First-principles data

Crystal & Space group & Case & measured & Theory & Result \\
\hline
Ta5NbV2C8 & P2/m & uniaxial strain ∥ [100]: +1% & - & r2SCAN meta-GGA & lattice constant a 6.287 Å; lattice constant b 3.115 Å; lattice constant c 8.785 Å; density 11.54 g/cm³; mean distance to the nearest neighbour 2.185 Å; shortest distance from Nb to its first shell of neighbours 2.205 Å \\
beta-iron monoboride & - & without spin polarization & FeB (Pnma): a = 5.505 Å (powder XRD, on the paper's own axes), density = 6.71 g/cm³ (X-ray density) & DFT (PBEsol) & lattice constant a 5.149 Å; lattice constant b 3.092 Å; lattice constant c 3.872 Å; density 7.184 g/cm³; mean distance to the nearest neighbour 1.961 Å \\